Simulation summary

| formula | space group | theory | volume per atom [Å³ per atom] | observed |
|---|---|---|---|---|
| monoclinic AgCrO2 | P2/c | r²SCAN+U | 12.0 | AgCrO2 (R-3m): volume = 11.90 Å³/atom (diffraction) |
| Y2BiH3 | C2/m | r2SCAN | 16.1 | - |
| rhombohedral S10Ta4Ti | R3m | r²SCAN+rVV10 | 19.6 | - |
| Cs3LiF4 | C2/m | r2SCAN | 22.2 | - |
| PtCuAu2 | P4/mmm | r2SCAN | 15.5 | - |
| ZrNi2Ga5 | I4/mmm | r2SCAN | 14.5 | - |
| cubic CoF8Li6 | Fm-3m | r²SCAN+U | 9.1 | - |
| BaAg4In2 | I4/mcm | r2SCAN | 23.7 | - |
| hexagonal MnNiSi | P-62m | r2SCAN | 12.1 | - |
| Zr2Ni3Al | P63/mmc | r2SCAN | 14.5 | - |
| orthorhombic CoFe6Pt5 | Immm | r2SCAN | 13.6 | - |
| monoclinic IrLaSr | P2_1/m | r2SCAN | 32.1 | - |